Simulation summary

Task: estimate the r2SCAN result for Ni4La4Ge2AsP (Imm2, no. 44).
Answer: volume 20.5 Å^3/atom

Q: What does v2-sregTM give for Pd5MnAs (P4/mmm, no. 123) (-3% biaxial strain in the (001) plane) (remark: not the ground state)?
A: The magnetization M is 0.00 μ_B/atom.

Task: estimate the PET-OMAD-S (machine-learned potential) result for W2GePt3 (Cm, no. 8) (remark: without LO-TO splitting).
Answer: highest optical phonon frequency at Γ 247 cm⁻¹

Q: What does r²SCAN+D3(BJ) give for C7H9N (C2/c) (at 3 GPa) (remark: doubtful: the cell isn't fully relaxed)?
A: The wavenumber of the lowest-lying optical phonon at the Brillouin zone centre (negative if imaginary) is 38.98 cm⁻¹.

Task: estimate the r2SCAN result for HgCu2SiS4 (I-42m, no. 121).
Answer: onset energy of strong light absorption (abs. coeff. 10/μm) 1.960 eV, reflectivity R(λ = 589 nm) 27.25 %, index of refraction at 589 nm 3.041, optical constant k at λ = 589 nm 0.625, index of refraction at 193 nm 2.178 and optical constant k at λ = 193 nm 1.216

Task: estimate the LDA result for AlPd2Sr2 (Fdd2, no. 43) (-1% biaxial strain in the (001) plane).
Answer: average DOS within approximately ±0.2 eV of the Fermi level 0.546 states/eV per atom

Q: What does PBEsol give for BaYCuS2Te (Cmcm)?
A: The volume is 26.4 Å^3/atom.

Task: estimate the r2SCAN result for Y2ZrIr3 (P4/mmm).
Answer: B0 154 GPa

Q: What does PBEsol give for Cu2Pt2Co (P-3m1, no. 164) (+1.2% uniaxial strain along [0001])?
A: The lattice parameter a is 2.657 Å, the unit cell dimension c is 10.65 Å, the calculated density is 14.70 g/cm³, the nearest-neighbor distance averaged over all atoms is 2.578 Å, the shortest Pt nearest-neighbour distance is 2.618 Å and the distance from Pt to its farthest first-shell neighbor is 2.684 Å.

Q: What does r2SCAN give for ScHfBi (I4/mmm)?
A: The volume is 23.8 Å^3/atom.

Q: What does PBEsol give for Ag2Cu7 (P-31m, no. 162)?
A: The volume is 12.6 Å^3/atom.

Q: What does PBEsol give for MnTaSc2 (Imm2, no. 44)?
A: The average DOS within approximately ±0.2 eV of the Fermi level is 0.869 states/eV per atom, the average Fermi velocity is 2.699 10⁵ m/s, the polycrystalline shear modulus in the Voigt-Reuss-Hill approximation is 57.74 GPa, the E_Hill is 147.1 GPa, the νH is 0.274 and the vL (polycrystal) is 4.952 km s⁻¹.

Measurements on unstrained CuMnO2 (C2/m) find a volume of 11.38 Å³/atom (diffraction).
Q: What does PBEsol give for CuMnO2 (P-1) (-1% uniaxial strain along [100])?
A: The volume is 11.1 Å^3/atom.

Q: What does WC give for cooperite (PtS) (+1.5% biaxial strain in the (001) plane)?
A: The strain energy is 3.842 meV atom⁻¹ and the mean biaxial stress (tension positive) is 2.300 GPa.

Task: estimate the revTPSS result for AgNiB2Br8 (P-3m1, no. 164) (remark: doubtful: the average over energy may be far from the value at the Fermi level itself, and can even change the other way).
Answer: average DOS within approximately ±0.4 eV of the Fermi level 0.234 states/eV per atom

Task: estimate the r2SCAN result for Cs2RuCl5Br (I4mm) (+0.75% uniaxial strain along [100]).
Answer: volume 31.0 Å^3/atom

Task: estimate the AM05 result for ScAgSe2 (P-3m1).
Answer: CBM effective mass 0.44 m₀

Task: estimate the r2SCAN result for 2H delafossite CuYO2 (-4.5% biaxial strain in the (0001) plane).
Answer: median optical excitation energy 6.956 eV, strain energy 42.40 meV atom⁻¹ and mean biaxial stress (tension positive) -10.19 GPa

Task: estimate the PBEsol result for AlIn5As4Sb2 (P3m1, no. 156).
Answer: single-crystal elastic constant C44 21.71 GPa, νH 0.298, empirical Vickers hardness estimate 3.652 GPa, vL (polycrystal) 3.947 km s⁻¹, shear sound speed (polycrystalline) 2.116 km s⁻¹ and ΘD (elastic) 228.2 K

Q: What does r2SCAN give for Ag2SrGeS2Se2 (P1, no. 1) (P1 order with 56% unlike pairs)?
A: The CBM effective mass is 0.24 m₀.

Q: What does SOGGA give for Ni4Pt5Rh (P4/mmm, no. 123)?
A: The spin polarisation near the Fermi level is -29.72 % and the largest on-site spin moment is 0.730 μ_B.

Task: estimate the r2SCAN result for NiAs-type TiTe (at 3 GPa).
Answer: average DOS within approximately ±0.2 eV of the Fermi level 0.671 states/eV per atom and average Fermi velocity 2.156 10⁵ m/s

Task: estimate the r2SCAN result for V2Pt3Zn (P4/mmm).
Answer: calculated bandgap 0.00 eV

Task: estimate the PBEsol+DMFT result for C10H12Br2CuN4O2 (P-1, no. 2).
Answer: highest long-lived on-site d-electron moment in the paramagnetic (PM) phase 0.121 μ_B and largest instantaneous d-electron local moment 0.434 μ_B